First-principles data

Measurements on NbP (I41md) find a C44 of 109 GPa (tetragonal non-centrosymmetric, single crystal, 77 K, ultrasound pulse-echo).
Q: What does GGA-PBE give for niobium monophosphide (I4_1md)?
A: The c44 is 101.5 GPa, the Hill-averaged Poisson ratio is 0.262, the longitudinal sound speed in the polycrystalline material is 7.183 km s⁻¹, the polycrystalline shear wave velocity is 4.080 km s⁻¹ and the Debye temperature from elastic constants is 535.2 K.

Q: What does GGA-PBEsol give for ScGaAl2N4 (Cm) (at p = 7.5 GPa)?
A: The direction-averaged hole mass m_h (harmonic mean) is 1.605 mₑ.

Task: estimate the LDA result for AgTaO3 (Pm-3m).
Answer: direction-averaged hole mass m_h (harmonic mean) 1.536 mₑ

Q: What does PET-OMat-S (machine-learned potential) give for MnCuGa2 (P4/mmm)?
A: The ΔH_f is -0.09 eV atom⁻¹.

Task: estimate the PET-OMat-S+D3(BJ) (machine-learned potential) result for Li2ZrWO6 (R3).
Answer: arithmetic mean of the Voigt and Reuss shear moduli 77.52 GPa, Young's modulus (Voigt–Reuss–Hill average) 192.2 GPa, c11 216.0 GPa, c12 53.60 GPa, c13 84.77 GPa and c33 234.8 GPa

Task: estimate the vdW-DF-C09 result for a two-dimensional structure of NbWMoS6.
Answer: DOS within ~0.2 eV of E_F 0.378 states/eV per atom

Q: What does GGA-PBE give for PdAuGe2 (Pmn2_1)?
A: The DOS within ~0.2 eV of E_F is 0.388 states/eV per atom.

Task: estimate the GGA-PBEsol result for CdZn3S2Se2 (Cmm2) (+2.4% biaxial strain in the (100) plane).
Answer: atomic volume 22.7 Å^3/atom

Q: What does GGA-PBEsol give for VBGe2 (R3m)?
A: The DOS within ~0.2 eV of E_F is 0.426 states/eV per atom and the mean Fermi velocity ⟨v_F⟩ is 5.129 10⁵ m/s.

Task: estimate the PET-OMAD-S (machine-learned potential) result for In2AlP3 (P3m1).
Answer: atomic volume 23.7 Å^3/atom

Q: What does GGA-PBEsol give for Ba2Sc4ZrNbO12 (Pm)?
A: The mean Nb-site bond distance (CN = 8) is 2.214 Å.

Experimentally, unstrained SiO2 (quartz, P3121) has a band gap of 9.0 eV (approximate).
Task: estimate the r2SCAN+D4 result for alpha-quartz SiO2 (P3221) (+2.4% biaxial strain in the (0001) plane).
Answer: calculated bandgap 6.49 eV

Task: estimate the GGA-PBEsol result for MgZnAs2O7 (C2).
Answer: calculated E_g (direct) 2.717 eV

Q: What does GGA-PBEsol give for ScGa3C (Pm-3m)?
A: The atomic volume is 16.3 Å^3/atom.

Task: estimate the PET-OMAD-S (machine-learned potential) result for AuCu4 (R-3m).
Answer: atomic volume 12.8 Å^3/atom

Q: What does r²SCAN give for ordered Mg0.25Zn0.75O (Cm) (biaxial ε_∥ = +2.4%, (100) plane)?
A: The energy relative to the unstrained structure is 8.571 meV/atom and the average of the two in-plane principal stresses (tension taken as positive) is 4.671 GPa.

Task: estimate the HSE06@PBE result for Sn2Ge2Se3Te (Pm) (shear strain of +1.12% between the [010] and [001] directions).
Answer: calculated bandgap 0.99 eV

Task: estimate the PBE+U result for ZnCoGaO4 (Imma).
Answer: a-axis lattice constant 5.851 Å, unit cell dimension b 5.900 Å and unit cell dimension c 8.320 Å

Q: What does GGA-PBEsol give for CaTaO3 (Pm-3m) (remark: without LO-TO splitting)?
A: The highest-frequency Γ mode without LO–TO splitting is 683 cm-1.

Task: estimate the MACE-MPA-0 (machine-learned potential) result for MnFeCo (I4mm).
Answer: atomic volume 11.2 Å^3/atom

Q: What does PET-MAD-S 1.6 (machine-learned potential) give for ordered Hf0.75Zr0.25O2 (I-42m) (biaxial ε_∥ = +1.5%, (100) plane)?
A: The energy relative to the unstrained structure is 6.383 meV/atom and the average of the two in-plane principal stresses (tension taken as positive) is 5.775 GPa.

Task: estimate the GLLB-SC result for YGaAl4N6 (Cm) (+4.5% biaxial strain in the (100) plane).
Answer: direction-averaged hole mass m_h (harmonic mean) 1.492 mₑ

Q: What does WC give for Cd6S3Se2Te (P4/mmm) (remark: doubtful)?
A: The DOS within ~0.4 eV of E_F is 0.173 states/eV per atom.

Task: estimate the GGA-PBE result for TmErCo2As2 (P6_3/mmc).
Answer: ΔH_f -0.84 eV atom⁻¹

Q: What does SCAN give for HfZrSi2O8 (Pm) (remark: doubtful: it includes the strain energy of another functional's geometry)?
A: The ΔH_f is -3.31 eV atom⁻¹.

Q: What does PBE+D3(BJ) give for Li2Be2CS (P4mm)?
A: The atomic volume is 9.9 Å^3/atom.

Q: What does GGA-PBE give for Eu3CeO4 (Amm2) (at p = 15 GPa)?
A: The D(E_F) is 0.661 states/eV per atom, the spin polarization near the Fermi level is 90.52 % and the largest on-site spin moment is 6.370 Bohr magnetons.

Q: What does GGA-PBE give for TaWMo2P4 (Pmm2)?
A: The atomic volume is 14.9 Å^3/atom.

Q: What does r²SCAN give for Ga2AlBN4 (Cm) (at p = 1.5 GPa) (remark: doubtful)?
A: The direction-averaged hole mass m_h (harmonic mean) is 0.684 mₑ.

Task: estimate the LDA result for Na2Cd3Te4 (P-43m).
Answer: calculated bandgap 0.78 eV

Q: What does GGA-PBE give for gamma-trisilicon tetranitride (remark: doubtful: it includes the strain energy of another functional's geometry)?
A: The E − E(P63/m) is 144.6 meV/atom.

Q: What does HSE give for YbMg2SbBi (P3m1) (ε_[0001] = -1.5%, uniaxial) (remark: 4f levels left out)?
A: The calculated bandgap is 1.05 eV.